Calculated properties

When Zr5TaGe4 [P4/m] is calculated with r2SCAN meta-GGA, the mean atomic volume is 18.9 Å³/atom.
We ran r2SCAN+D3(BJ) on trigonal S8TaV2W [P3m1] and found that its mean atomic volume is 18.1 Å³/atom.
We ran HSE06 hybrid DFT on hexagonal FeMn3 [P63/mmc] and found that its mean atomic volume is 10.0 Å³/atom.
When VMo8 [I4/mmm] is calculated with r2SCAN meta-GGA, the mean atomic volume is 15.4 Å³/atom.
When rhombohedral ordered GaSe0.5S0.5 [R3m] (ordered, space group R3m, 50% unlike pairs) is calculated with MACE-MPA-0+D3(BJ) (machine-learned potential), the mean atomic volume is 23.6 Å³/atom.
When Li2BeSnSe4 [I-4] (at 1 GPa) is calculated with SG4, the mean atomic volume is 22.0 Å³/atom.
When Sb4S2SeTe3 [Imm2] is calculated with BEEF-vdW, the mean atomic volume is 30.5 Å³/atom.
We ran PET-OMAD-S (machine-learned potential) on cubic PdS2 (external pressure of 4 GPa) and found that its mean atomic volume is 16.2 Å³/atom. As measured, PdS2 (Pbca) at ambient pressure has a volume of 18.99 Å³/atom (diffraction).
When Hf4ZrN4 [I4/m] is calculated with HSE06 hybrid DFT, the mean atomic volume is 12.9 Å³/atom.
We ran MACE-MPA-0 (machine-learned potential) on cubic IrMn3 [Pm-3n] (remark: not the ground state) and found that its mean atomic volume is 12.4 Å³/atom.
We ran rMS-RPBEl on tetragonal CrNNb [P4/nmm] (-0.5% axial strain in the [110] direction) and found that its mean atomic volume is 11.1 Å³/atom. Experimentally, unstrained CrNNb (P4/nmm) has a volume of 11.36 Å³/atom (diffraction).
When tetragonal CuPtW [I4mm] is calculated with r2SCAN+rVV10, the mean atomic volume is 14.0 Å³/atom.
When rhombohedral AuInO2 [R-3m] is calculated with DFT-LDA, the mean atomic volume is 14.3 Å³/atom.
When Ba2HfGeO6 [P4/mmm] is calculated with SevenNet-0 (machine-learned potential), the mean atomic volume is 13.6 Å³/atom.
When monoclinic ordered Zn0.375Hg0.625Se0.5Te0.5 [Cm] (ordered, space group Cm, 58% unlike pairs) is calculated with Stillinger-Weber (force field), the mean atomic volume is 28.7 Å³/atom.
We ran HSE06+D3 on tetragonal O [P42/mnm] (external pressure of 1.5 GPa) (remark: doubtful: two programs disagree under rVV10) and found that its mean atomic volume is 15.7 Å³/atom.
We ran PET-OMat-S (machine-learned potential) on hexagonal Li2Pd3Sr [P6/mmm] and found that its mean atomic volume is 18.1 Å³/atom.
We ran MS-B86bl on tetragonal PbTa8 [I4/mmm] and found that its mean atomic volume is 18.5 Å³/atom.
We ran BEEF-vdW on orthorhombic ordered Ga0.5Al0.5Bi [Pmm2] ((001) plane strained biaxially by -1.5%) and found that its mean atomic volume is 33.8 Å³/atom.
When trigonal NbTaZr [P3m1] is calculated with MS1, the mean atomic volume is 19.2 Å³/atom.
When cubic GeO3Si [Pm-3m] is calculated with MACE-MPA-0 (machine-learned potential), the mean atomic volume is 9.5 Å³/atom.
We ran DFT-LDA on trigonal Cu2LaO4Y [P-3m1] and found that its mean atomic volume is 16.0 Å³/atom.
When monoclinic Pb7S5Se2 [C2/m] is calculated with HSE06 hybrid DFT, the mean atomic volume is 27.4 Å³/atom.
We ran BEEF-vdW on tetragonal Co2CrNNi [P4/mmm] and found that its mean atomic volume is 10.6 Å³/atom.